First-principles data

With DFT-HSE06, we obtain for cubic FeV4W3 [No. 229] (+1.8% shear strain between [110] and [001]) a lowest zone-center optical phonon frequency (negative if imaginary) of 123.1 cm-1.
Calculations on rhombohedral S5SeSn3 [No. 146] with HSE06+D3(BJ) yield a calculated Eg of 1.97 eV.
Calculations on cubic InMgNiPd [No. 216] with DFT-PBEsol yield a bulk modulus of 123 GPa.
Calculations on CrC [Fm-3m] (-1.6% biaxial strain in the (110) plane) with DFT-HSE06 yield an electronic DOS in a window of about ±0.2 eV centered on the Fermi energy of 0.174 states/eV per atom, a spin polarisation in the vicinity of the Fermi level of 65.02 %, a largest atomic spin magnetic moment of 2.256 μB, a strain energy of 5.607 meV per atom and an average in-plane stress (tensile positive) of -6.777 GPa.
Calculations on rhombohedral F6NiZr [No. 148] with DFT (LDA) yield a calculated Eg of 1.12 eV.
With DFT-PBEsol, we obtain for tetragonal CuHg5 [No. 123] (remark: without LO-TO splitting) an ω_max(Γ) of 138 cm-1.
Calculations on cubic AlP (+3% shear strain between [110] and [001]) with r2SCAN+D3(BJ)-ATM yield an ε(0) of 9.5. Measurements on unstrained AlP (zincblende, F-43m) find a static permittivity of 9.8 (298 K).
With DFT-HSE06, we obtain for tetragonal AlAs [No. 136] a calculated Eg of 2.07 eV. When AlAs (cubic, F-43m) is measured, the band gap is 2.16 eV (indirect).
Calculations on Cr2Mn3Al [P4/mmm] (+1.5% biaxial strain in the (001) plane) with HSEsol yield a calculated Eg of 0.00 eV.
With OFR2, we obtain for trigonal Cd2HgS6Zn3 [No. 156] (+2% biaxial strain in the (10-10) plane, other dimensions held) a calculated Eg of 0.75 eV.
Calculations on monoclinic InSbSeTe2 [No. 12] with rVV10 yield a calculated Eg of 0.00 eV.
With DFT-PBEsol, we obtain for tetragonal LuSSb [No. 139] (on the lattice of LuSbSe) an average nearest-neighbor distance ⟨dNN⟩ of 2.744 Å and a mean S-site bond distance (CN = 5) of 2.873 Å.
Calculations on L12 Cu3Fe [No. 221] with DFT-PBEsol (remark: not the ground state; without LO-TO splitting) yield an ω_max(Γ) of 254 cm-1.
With DFT-PBEsol, we obtain for rhombohedral Hg4STe3 [No. 160] (remark: metallic, and in good metals electrons carry most of the heat; the lattice part leaves out scattering by electrons, so may be too high) a lowest zone-center optical phonon frequency (negative if imaginary) of 16.09 cm-1, a mean κ_lat (T = 300 K) of 0.565 W/mK, a κph(300 K) perpendicular to the c axis of 0.603 W/mK and a mean κ_lat of the monoisotopic crystal at T = 300 K of 0.566 W/mK.
With DFT (LDA), we obtain for TaNb3Pt4 [Fmm2] an electronic DOS in a window of about ±0.4 eV centered on the Fermi energy of 0.812 states/eV per atom.
Calculations on rhombohedral Hg5S3SeTe [No. 160] with PET-OMat-S (machine-learned potential) yield a lowest zone-center optical phonon frequency (negative if imaginary) of 15.79 cm-1.
With PET-OMAD-S (machine-learned potential), we obtain for hexagonal N4Ta3Ti [No. 187] a mean atomic volume of 10.4 Å³/atom.
With DFT-HSE06, we obtain for orthorhombic LaZr3 [No. 25] a calculated Eg of 0.00 eV.
Calculations on tetragonal BiCuSr [No. 109] with DFT (LDA) (remark: doubtful: it includes the strain energy of another functional's geometry) yield a formation enthalpy of -0.48 eV/atom.
Calculations on cubic Ag2CaLa [No. 225] (on the lattice of CaMg2La) with DFT (LDA) yield an electronic DOS in a window of about ±0.2 eV centered on the Fermi energy of 0.859 states/eV per atom and an average vF of 4.115 10⁵ m/s.
With BEEF-vdW, we obtain for tetragonal CuHfPdPt [No. 119] a lowest zone-center optical phonon frequency (negative if imaginary) of 114.6 cm-1.
Calculations on tetragonal MoNi2Pt [No. 139] with DFT (LDA) yield an electronic DOS in a window of about ±0.2 eV centered on the Fermi energy of 0.818 states/eV per atom and an average vF of 3.410 10⁵ m/s.
Calculations on 1T-HfTe2 [P-3m1] with r2SCAN+D3(BJ) yield an a-axis lattice constant of 3.972 Å, a unit-cell edge length c of 6.766 Å, a crystallographic density Dx of 7.790 g/cm^3, an average nearest-neighbor distance ⟨dNN⟩ of 2.881 Å and a mean Hf–neighbor distance (6 nearest neighbors) of 2.881 Å. In the lab, it shows a = 3.951, c = 6.658 Å.
Calculations on Mn3FeB4 [Pm] with DFT-r2SCAN yield an electronic DOS in a window of about ±0.4 eV centered on the Fermi energy of 0.348 states/eV per atom, a spin polarisation in the vicinity of the Fermi level of -2.77 % and a largest atomic spin magnetic moment of 2.350 μB.